hannebachite (Ca2(SO3)2·H2O): calculated and measured properties

Volume
- calculated, r2SCAN meta-GGA: 12.99 Å³/atom
- measured: 13.05 Å³/atom (diffraction)